First-principles data

- vacancy-ordered double perovskite cesium tellurium bromide (Fm3̄m, No. 225): HSE06 hybrid DFT volume 39.2 A^3/atom [expt.: volume 35.71 Å³/atom (diffraction)]
- rhombohedral triniobium octabromide (R3̄m, No. 166): GGA-PBEsol volume 25.6 A^3/atom [expt.: volume 25.64 Å³/atom (diffraction)]
- YbPO4 (I41/amd): PBE0 volume 11.7 A^3/atom [expt.: volume 11.52 Å³/atom (diffraction)]
- rhombohedral aluminum hydride (R3̄c, No. 167): rVV10 volume 8.6 A^3/atom [expt.: AlH3 (Pnnm): volume 9.52 Å³/atom (293 K, diffraction)]
- zircon-type cerium vanadate: optB88-vdW volume 14.6 A^3/atom [expt.: volume 14.62 Å³/atom (diffraction)]
- orthorhombic neodymium scandate (Pnma, No. 62): MS2 volume 12.8 A^3/atom [expt.: volume 12.91 Å³/atom (diffraction)]
- Sr-åkermanite (strontium magnesium disilicate) (P4̄2₁m, No. 113): SCAN volume 13.7 A^3/atom [expt.: volume 13.81 Å³/atom (293 K, diffraction)]
- hexagonal Sc₅Ge₃ (P6₃/mcm, No. 193): revPBE volume 20.7 A^3/atom
- alpha-bismuth oxide: PBE+D3 volume 16.5 A^3/atom [expt.: volume 16.47 Å³/atom (diffraction)]
- monoclinic yttrium chloride (C2/m, No. 12): r2SCAN meta-GGA volume 32.1 A^3/atom [expt.: volume 31.05 Å³/atom (diffraction)]
- double perovskite Ba₂CoWO₆: r²SCAN0 volume 13.2 A^3/atom [expt.: volume 13.33 Å³/atom (diffraction)]
- orthorhombic Ba₂YInSe₅ (Cmc2₁, No. 36): BLYP volume 33.0 A^3/atom [expt.: volume 29.37 Å³/atom (153 K, diffraction)]